{"formula": "Li3CoCr3O8", "sg": "#166", "xc": "r2SCAN+U", "volume per atom [Å3/atom]": 9}
{"formula": "Sr2HfGeO6", "sg": "#87", "xc": "r²SCAN", "volume per atom [Å3/atom]": 12}
{"formula": "GdMgAl4", "sg": "#216", "xc": "r²SCAN", "volume per atom [Å3/atom]": 20}
{"formula": "K2Cr4O13", "sg": "C2", "observed": "K2Cr4O13 (Pc): volume 15.71 Å³/atom (173 K, diffraction)", "xc": "r²SCAN", "volume per atom [Å3/atom]": 18}
{"formula": "ThOF2", "sg": "#62", "xc": "r2SCANh", "volume per atom [Å3/atom]": 14}
{"formula": "MgBeF4", "sg": "#82", "xc": "r2SCAN+rVV10", "volume per atom [Å3/atom]": 18}
{"formula": "ThIn", "sg": "#63", "observed": "ThIn (Pbcm): volume 29.22 Å³/atom (diffraction)", "xc": "GGA-PBEsol", "volume per atom [Å3/atom]": 27}
{"formula": "ScCrP", "sg": "#129", "xc": "r²SCAN", "volume per atom [Å3/atom]": 16}
{"formula": "Pb2AlOsO6", "sg": "#148", "xc": "r²SCAN", "volume per atom [Å3/atom]": 12}
{"formula": "RhAsTe", "sg": "#31", "xc": "r2SCAN+rVV10", "volume per atom [Å3/atom]": 20}
{"formula": "RbCrTi3O8", "sg": "#8", "xc": "r2SCAN+rVV10", "volume per atom [Å3/atom]": 12}
{"formula": "Mg5In", "sg": "#8", "xc": "r²SCAN", "volume per atom [Å3/atom]": 23}
{"formula": "AuInO2", "sg": "#194", "xc": "r2SCAN+rVV10", "volume per atom [Å3/atom]": 15}
{"formula": "UIrAl", "sg": "#189", "xc": "r²SCAN", "volume per atom [Å3/atom]": 19}
{"formula": "FeTiO3", "sg": "#71", "observed": "FeTiO3 (R-3): volume 10.53 Å³/atom (diffraction)", "xc": "r2SCAN+U", "volume per atom [Å3/atom]": 10}
{"formula": "Cs2KLiBr4", "sg": "#121", "xc": "r2SCAN+rVV10", "volume per atom [Å3/atom]": 35}
{"formula": "Li4Ni3Fe4O11", "sg": "#12", "xc": "r2SCAN+U", "volume per atom [Å3/atom]": 9}
{"formula": "BAsTe3", "sg": "#7", "xc": "r2SCAN+rVV10", "volume per atom [Å3/atom]": 33}
{"formula": "Tl2SiS3", "sg": "#12", "xc": "r2SCANh", "volume per atom [Å3/atom]": 27}
{"formula": "K2PdAs2", "sg": "#63", "xc": "r²SCAN", "volume per atom [Å3/atom]": 27}
{"formula": "NaFe4As2", "sg": "#136", "xc": "r²SCAN", "volume per atom [Å3/atom]": 15}
{"formula": "CoPO4", "sg": "Cmcm", "xc": "r2SCAN+U", "volume per atom [Å3/atom]": 11}
{"formula": "Ti7Rh", "sg": "#12", "xc": "GGA-PBE", "volume per atom [Å3/atom]": 17}
{"formula": "KTaB2O6", "sg": "#9", "xc": "HSE06", "volume per atom [Å3/atom]": 14}
{"formula": "ordered Mg0.75Zn0.25S", "sg": "#121", "xc": "r2SCANh", "volume per atom [Å3/atom]": 22}
{"formula": "Er5C2N2", "sg": "C2/m", "xc": "LDA", "volume per atom [Å3/atom]": 16}
{"formula": "SnO", "sg": "Pbca", "observed": "SnO (P4/nmm): volume 18.13 Å³/atom (296 K, diffraction)", "xc": "GGA-PBE", "volume per atom [Å3/atom]": 22}
{"formula": "alpha-CaF2", "observed": "volume 13.59 Å³/atom (298 K, diffraction)", "xc": "GGA-PBE", "volume per atom [Å3/atom]": 14}
{"formula": "Ca2(BH4)3Cl", "sg": "#20", "xc": "r²SCAN", "volume per atom [Å3/atom]": 11}
{"formula": "CeCoNi4", "sg": "#65", "xc": "r²SCAN", "volume per atom [Å3/atom]": 14}
{"formula": "TlScSb2O8", "sg": "Imm2", "xc": "r2SCAN+rVV10", "volume per atom [Å3/atom]": 12}
{"formula": "PdPt2I6", "sg": "P-1", "case": "no spin", "xc": "r2SCAN+rVV10", "volume per atom [Å3/atom]": 32}